When CrB-type YGe is calculated with rev-vdW-DF2, the calculated bandgap is 0.0 eV. Experimentally, it has a band gap of 0 eV (metallic, no gap).
We ran HSE12+SOC on tetragonal Hg1 Sn1 Te4 Zn2 [I-4, no. 82] and found that its calculated bandgap is 0.6 eV.
We ran rVV10 on tetragonal Au1 Ba4 Zn1 [P4/mmm, no. 123] and found that its calculated bandgap is 0.0 eV.
When AlB2-type NbB2 [P6/mmm] (-0.8% biaxial strain in the (10-10) plane) is calculated with DFT-HSE06, the calculated bandgap is 0.0 eV. In the lab, unstrained NbB2 (P6/mmm) shows a band gap of 0 eV (a metal, no gap).